Calculated properties

AgBiO2 (space group C2/m, monoclinic) | AM05 | electron band mass 0.37 m_0
cubic SrF2 (space group Fm-3m), +0.5% biaxial strain in the (110) plane | PBE+SOC | calculated electronic band gap 7.02 eV
CuNiF4 (space group Cmmm, orthorhombic) | r2SCAN | magnetic moment per atom 0.50 μB/atom
YScIn2N4 (space group Fmmm, orthorhombic), +3% uniaxial strain along [010] | PBE | directional harmonic mean hole mass ⟨1/mh*⟩⁻¹ 0.488 m_0 | strain energy 6.066 meV/atom | uniaxial stress σ (positive in tension) 4.795 GPa
LiSrVF6 (space group P-31c, trigonal) | PBE+U | largest on-site spin moment 1.890 μ_B
Au2AgSn2 (space group I41/amd, tetragonal) | SevenNet-0 (machine-learned potential) (remark: without LO-TO splitting) | top zone-centre optical mode 143 1/cm
HfNb2WN2 (space group P4mm) | PBEsol | DOS within ~0.2 eV of EF 0.742 states/eV per atom | intraband plasma frequency ωp (isotropic average) 4.611 eV | intraband plasma energy for polarisation parallel to the basal plane 5.340 eV | ωp ∥ c 2.602 eV | product of resistivity and electron mean free path, averaged over directions 9.594 10⁻¹⁶ Ω m² | basal-plane ρλ 7.270 10⁻¹⁶ Ω m²
Sc4Ir7Co (space group C2/m, monoclinic) | MACE-MPA-0 (machine-learned potential) | incompressibility 212 GPa
VPtSSe3 (space group P3m1, trigonal), -1.6% biaxial strain in the (0001) plane | PBE+D3(BJ) | magnetic moment per atom 0.18 μB/atom
W3MoO12 (space group Pmmm, orthorhombic), -1% uniaxial strain along [100] | PBE | lattice parameter along the a axis 3.786 Å | unit-cell parameter b 5.412 Å | lattice parameter c 10.82 Å | crystallographic density Dx 6.287 g/cm3 | mean NN distance 1.902 Å | shortest bond length from O to its first coordination sphere 1.893 Å
Fe2SbPSe6, nanosheet | PBEsol | magnetic moment per atom 0.17 μB/atom
Ga4NAs3 (space group P3m1) | GFN1-xTB (tight binding) | mean atomic volume 21.2 Å^3/atom
HfWMo2N4 (space group P2/m, monoclinic), +0.5% biaxial strain in the (100) plane | vdW-DF-cx | DOS within ~0.2 eV of EF 0.444 states/eV per atom
SnO2 (stannic oxide) (space group Fd-3m, cubic) | PBE | calculated min. direct gap 1.147 eV [lab value: SnO2 (rutile, P42/mnm): band gap 3.8 eV (powder, UV-vis-NIR diffuse reflectance)]
GeSi2C3 (space group I-4m2, tetragonal) | PET-OMat-S (machine-learned potential) | mean atomic volume 11.0 Å^3/atom
PtPdTe4 (space group C2/m), +1.6% biaxial strain in the (001) plane, other dimensions held | optB88-vdW | calculated electronic band gap 0.00 eV
hexagonal close-packed nickel | PBEsol (remark: doubtful) | average band velocity magnitude at EF 2.161 10⁵ m/s
HgMgS2 (space group P3m1), +2% uniaxial strain along [0001] | GW (G₀W₀@PBE) | calculated min. direct gap 1.371 eV
Sb4Se3Te3, sheet, -1.5% biaxial strain in its plane | PBEsol | electron affinity χ 4.74 eV
VSnSe4 (space group P2/m, monoclinic), -1.5% uniaxial strain along [010] | LDA | magnetic moment per atom 0.00 μB/atom
AlBN2 (space group P-3m1), at 2 GPa | PBE0@PBE | calculated electronic band gap 3.90 eV
L21 Co2FeAl | CHGNet 0.3.0 (machine-learned potential) | mean atomic volume 11.6 Å^3/atom
YLiS2O8 (space group Amm2, orthorhombic), at 10 GPa | PBE0@PBE | calculated electronic band gap 8.21 eV
ScNbO4 (space group Cmmm) | PBEsol | directional harmonic mean hole mass ⟨1/mh*⟩⁻¹ 2.208 m_0